Computed values

KNaCdTe2 (space group I-4m2, No. 119) by DFT (r2SCAN) => static dielectric constant 15.8
LaZnPO (space group P4/nmm) by PET-OMAD-S (machine-learned potential) => average κ_L at 300 K 1.491 W/m·K, κ_L perpendicular to c at 300 K 2.008 W/m·K, lattice thermal conductivity κ_L along c at 300 K 0.458 W/m·K, isotopically pure lattice thermal conductivity κ_pure at 300 K, averaged over x, y and z 1.496 W/m·K
La2FeAlO6 (space group I4/m, No. 87), under biaxial strain of +1.5% in the (001) plane by HISS (remark: not the ground state) => lowest ω_opt(Γ) (< 0 if imaginary) -97.29 cm⁻¹
TiGe3C4 (space group R3m) by SCAN+rVV10 => hole conductivity effective mass (directional harmonic mean) 0.489 m_e
C15 NbCr2 by hybrid DFT (HSE06) => volume per atom 13.5 Å^3/atom [experimental value: volume = 14.13 Å³/atom (diffraction)]
LiZrIn6 (space group P4/mmm, No. 123) by PET-MAD-S 1.6 (machine-learned potential) => E_f -0.28 eV/atom
Zr2AuGa (space group P4/mmm, No. 123) by DFT (PBEsol) => lowest ω_opt(Γ) (< 0 if imaginary) 93.74 cm⁻¹, 300 K lattice-scattering resistivity in the basal plane 23.40 micro-ohm cm, phonon-induced electrical resistivity in the c direction at 300 K 49.02 micro-ohm cm, electron-phonon coupling parameter 0.612, conduction-electron mean free path at 300 K 4.431 nm
MgZnY4Sc2N2 (space group I4/mmm) by DFT (PBEsol) => compression modulus 88 GPa
WNiCu2 (space group P4mm, No. 99) by MACE-MPA-0 (machine-learned potential) => Voigt–Reuss–Hill shear modulus 62.01 GPa, modulus of elasticity (Hill average) 167.0 GPa, C11 291.9 GPa, C12 117.1 GPa, C13 150.7 GPa, C33 215.3 GPa
TaTiCN (space group Pmn21, No. 31) by DFT (PBEsol) => calculated band gap 0.00 eV
MgLu2Al7 (space group P-4m2, No. 115) by WC (remark: doubtful) => average DOS within approximately ±0.2 eV of the Fermi level 0.377 states/eV per atom
Ga2S2Te (space group I41md) by WC => volume per atom 25.4 Å^3/atom